First-principles data

formula  space group  method  remark  result  experiment
orthorhombic Sr$_{2}$PdH$_{4}$  Pnma, #62  HSE  -  calculated smallest direct band-gap energy E$_{g}$,dir 2.69 eV; calculated band gap including spin-orbit coupling 2.52 eV  -
cubic Na$_{3}$SbTe$_{3}$  P2$_{1}$3, #198  HSE  -  calculated smallest direct band-gap energy E$_{g}$,dir 2.12 eV; calculated band gap including spin-orbit coupling 1.88 eV; calculated smallest direct gap including spin–orbit coupling (SOC) 1.89 eV  -
monoclinic C$_{14}$H$_{13}$NOS  P2$_{1}$, #4  HSE  -  calculated smallest direct band-gap energy E$_{g}$,dir 4.36 eV; calculated band gap including spin-orbit coupling 4.25 eV  -
rhombohedral CaVO$_{2}$  R-3m, #166  GW (G0W0@r²SCAN)  -  calculated smallest direct band-gap energy E$_{g}$,dir 2.91 eV; calculated band gap including spin-orbit coupling 2.87 eV; quasiparticle residue at the top of the valence band 0.67; Z(CBM) 0.79  -
orthorhombic Sb$_{2}$Se$_{3}$  -  GW (G0W0@r²SCAN)  -  calculated smallest direct band-gap energy E$_{g}$,dir 1.49 eV; quasiparticle residue at the top of the valence band 0.76; Z(CBM) 0.78; calculated band gap including spin-orbit coupling 1.37 eV; calculated smallest direct gap including spin–orbit coupling (SOC) 1.39 eV  smallest direct gap 1.22 eV, band gap 1.2 eV (orthorhombic, 0 K, approximate)
KNa2PuBr6  R3  HSE  -  calculated smallest direct band-gap energy E$_{g}$,dir 3.56 eV  -
monoclinic Ta$_{2}$O$_{3}$(SeO$_{3}$)$_{2}$  P2$_{1}$/c, #14  HSE  -  calculated smallest direct band-gap energy E$_{g}$,dir 4.71 eV; calculated band gap including spin-orbit coupling 4.58 eV; calculated smallest direct gap including spin–orbit coupling (SOC) 4.60 eV  -
monoclinic BaLaInSe$_{4}$  P2$_{1}$/m, #11  HSE  -  calculated smallest direct band-gap energy E$_{g}$,dir 2.18 eV; calculated band gap including spin-orbit coupling 1.90 eV  -
monoclinic CuTiF$_{6}$  C2/c, #15  r²SCAN  -  calculated smallest direct band-gap energy E$_{g}$,dir 1.28 eV  -
hexagonal BaH$_{6}$F$_{8}$  P-62c, #190  r²SCAN  -  calculated smallest direct band-gap energy E$_{g}$,dir 8.67 eV  -
Cs2SiTeS2  C2/m  HSE  -  calculated smallest direct band-gap energy E$_{g}$,dir 3.32 eV; calculated band gap including spin-orbit coupling 3.19 eV; calculated smallest direct gap including spin–orbit coupling (SOC) 3.19 eV  -
monoclinic Na$_{2}$Fe(SO$_{4}$)F$_{3}$  P2$_{1}$/m, #11  HSE  -  calculated smallest direct band-gap energy E$_{g}$,dir 3.88 eV  -
monoclinic ScGeF$_{7}$  P2$_{1}$/m, #11  HSE  -  calculated smallest direct band-gap energy E$_{g}$,dir 8.00 eV; calculated band gap including spin-orbit coupling 7.90 eV  -
monoclinic SrPt(PO$_{4}$)$_{2}$  C2/m, #12  HSE  -  calculated smallest direct band-gap energy E$_{g}$,dir 3.78 eV; calculated band gap including spin-orbit coupling 3.53 eV; calculated smallest direct gap including spin–orbit coupling (SOC) 3.79 eV  -
NaCuCd2F8  Cmmm  HSE  -  calculated smallest direct band-gap energy E$_{g}$,dir 3.26 eV  -
orthorhombic BaCaMgTe$_{3}$  Cmcm, #63  HSE  -  calculated smallest direct band-gap energy E$_{g}$,dir 2.30 eV; calculated band gap including spin-orbit coupling 1.92 eV; calculated smallest direct gap including spin–orbit coupling (SOC) 2.17 eV  -
InGa2N3  Cmc21  HSE  -  calculated smallest direct band-gap energy E$_{g}$,dir 2.16 eV; calculated band gap including spin-orbit coupling 2.16 eV  -
monoclinic K$_{2}$SrThTe$_{4}$  P2/m, #10  HSE  -  calculated smallest direct band-gap energy E$_{g}$,dir 1.95 eV; calculated band gap including spin-orbit coupling 1.74 eV; calculated smallest direct gap including spin–orbit coupling (SOC) 1.74 eV  -
monoclinic TiSn$_{6}$F$_{16}$  C2/c, #15  HSE  -  calculated smallest direct band-gap energy E$_{g}$,dir 3.55 eV; calculated band gap including spin-orbit coupling 3.54 eV; calculated smallest direct gap including spin–orbit coupling (SOC) 3.55 eV  -
monoclinic C$_{12}$H$_{10}$Cl$_{2}$N$_{2}$S$_{2}$  P2$_{1}$/c, #14  r²SCAN+rVV10  -  calculated smallest direct band-gap energy E$_{g}$,dir 3.06 eV  -
cubic Cs$_{2}$KFeCl$_{6}$  Fm-3m, #225  HSE  -  calculated smallest direct band-gap energy E$_{g}$,dir 3.34 eV  -
DySm₃N₄  Pm3̄m  r²SCAN  4f levels left out  calculated smallest direct band-gap energy E$_{g}$,dir 0.22 eV  -
orthorhombic Cr$_{2}$SeSBr$_{2}$  Pmm2, #25  HSE  -  calculated smallest direct band-gap energy E$_{g}$,dir 1.36 eV  -
tetragonal Ba$_{4}$Zr$_{3}$O$_{10}$  I4/mmm, #139  GW (G0W0@r²SCAN)  -  calculated smallest direct band-gap energy E$_{g}$,dir 5.45 eV; quasiparticle residue at the top of the valence band 0.76; Z(CBM) 0.82; calculated band gap including spin-orbit coupling 5.22 eV; calculated smallest direct gap including spin–orbit coupling (SOC) 5.43 eV  -
Na3Sr2NpO6  C2/m  HSE  -  calculated smallest direct band-gap energy E$_{g}$,dir 3.24 eV  -
orthorhombic CdBeO$_{2}$  Pna2$_{1}$, #33  HSE  -  calculated smallest direct band-gap energy E$_{g}$,dir 3.11 eV; calculated band gap including spin-orbit coupling 2.90 eV  -
tetragonal Cs$_{4}$HfTe$_{4}$  I-42m, #121  HSE  -  calculated smallest direct band-gap energy E$_{g}$,dir 3.10 eV; calculated band gap including spin-orbit coupling 2.92 eV; calculated smallest direct gap including spin–orbit coupling (SOC) 2.92 eV  -
rhombohedral Li$_{2}$AgLaBr$_{6}$  R3, #146  HSE  -  calculated smallest direct band-gap energy E$_{g}$,dir 4.74 eV; calculated band gap including spin-orbit coupling 4.49 eV; calculated smallest direct gap including spin–orbit coupling (SOC) 4.71 eV  -
rhombohedral CaMgIn$_{4}$S$_{8}$  R3m, #160  HSE  -  calculated smallest direct band-gap energy E$_{g}$,dir 1.52 eV; calculated band gap including spin-orbit coupling 1.52 eV  -
tetragonal NaGaPo$_{2}$  I4/mcm, #140  HSE  -  calculated smallest direct band-gap energy E$_{g}$,dir 0.48 eV; calculated band gap including spin-orbit coupling 0.00 eV  -
Mn2Ga2S5  P-3m1  HSE  -  calculated smallest direct band-gap energy E$_{g}$,dir 1.79 eV  smallest direct gap 1.92 eV (powder, diffuse reflectance)
monoclinic GaTaO$_{4}$  C2/m, #12  HSE  -  calculated smallest direct band-gap energy E$_{g}$,dir 5.61 eV; calculated band gap including spin-orbit coupling 5.42 eV; calculated smallest direct gap including spin–orbit coupling (SOC) 5.61 eV  GaTaO4 (P2/c): band gap 4.61 eV (powder, diffuse reflectance)